We ran r2SCAN on Sr2OI2 in Ibam and found that its atomic volume is 32 Å3/atom. Experimentally, it has a volume of 31.09 Å³/atom (173 K, diffraction).
We ran PET-OMAD-S (machine-learned potential) on Sn5S4Se in R-3m and found that its lowest zone-centre optic mode frequency (negative when imaginary) is 34.51 cm⁻¹.
When K2CN2 in C2/m is calculated with HSE06, the density ρ is 2.140 g/cm^3, the mean nearest-neighbor separation is 1.855 Å, the lattice parameter a is 5.797 Å, the lattice constant b is 5.737 Å, the lattice parameter c is 5.848 Å and the lattice parameter β (conventional cell) is 109.4 deg. Measurements on it find a = 5.788, b = 5.703, c = 5.786 Å (powder X-ray diffraction, on the paper's own axes).
We ran LDA on Ge3Si2C in P3m1 (+0.8% biaxial strain in the (11-20) plane) and found that its atomic volume is 18 Å3/atom.
When Ga3Hg3Te2SeI3 in P31m is calculated with LDA, the GH is 12.95 GPa, the modulus of elasticity (Hill average) is 33.01 GPa, the maximum phonon frequency at Γ (simulation cell) is 261.5 cm⁻¹ and the Poisson's ratio from the Hill-averaged bulk and shear moduli is 0.275.
We ran ωB97X on Sn2ScLiO6 in R3 (at the lattice parameters of LiAlSn2O6) and found that its calculated band gap is 10.0 eV.
We ran r²SCAN+D3(BJ) on Hf2Se4BrCl3 in P1 and found that its formation enthalpy is -1.5 eV/atom.
When PdTl2ClBr3 in Amm2 is calculated with MACE-MPA-0 (machine-learned potential), the atomic volume is 37 Å3/atom.
We ran PBEsol on Cu2SiS3 in Cmc21 (under biaxial strain of +2.25% in the (010) plane) (remark: doubtful) and found that its static dielectric constant ε0 is 11.
We ran LDA on AlPd2Nb in P4/mmm (at 8 GPa) and found that its atomic volume is 14 Å3/atom.
When Pt2NiAl3 in R3m (+1% biaxial strain in the (11-20) plane) is calculated with r2SCAN, the DOS within ~0.2 eV of EF is 0.442 states/eV per atom, the strain energy Es is 1.051 meV atom⁻¹ and the half-trace of the in-plane stress tensor (compression negative) is 1.032 GPa.
When In6NP4As in P3m1 is calculated with PBEsol, the lowest zone-centre optic mode frequency (negative when imaginary) is 30.51 cm⁻¹.